| compound | space group | method | remark | result | experiment |
|---|---|---|---|---|---|
| GaAl2N3 | P31m, No. 157 | TPSS | - | calculated smallest direct gap 3.395 eV | GaAl2N3 (alloy, P63mc): band gap 4.87 eV (film, optical transmittance and reflectance) |
| MgScPdNi | F-43m, No. 216 | HISS | - | volume 15.9 Å³ per atom | - |
| Be2Al2Si2P3N3 | P1, No. 1 | GW (G0W0 from r2SCAN) | - | calculated band gap 1.93 eV | - |
| MgZn2Ge3As6 | C2, No. 5 | HSE06 | - | volume 23.4 Å³ per atom | - |
| Ga2PSb | P-4m2, No. 115 | PBEsol | without LO-TO splitting | highest zone-center phonon 323 cm⁻¹ | - |
| InAl4Sb5 | I-4, No. 82 | LDA | - | formation energy -0.13 eV per atom | - |
| Ba3Fe2PbO9 | P-3m1, No. 164 | MN12-SX | not the ground state | largest spin moment on one atom 3.712 μB | - |
| Li2ScTlS2Se2 | P1, No. 1 | r2SCAN | - | highest zone-centre vibration of the computed cell 354.2 cm⁻¹; energy of mixing from LiTlSSe and LiScSSe in the Cc structure 7.567 meV/atom | - |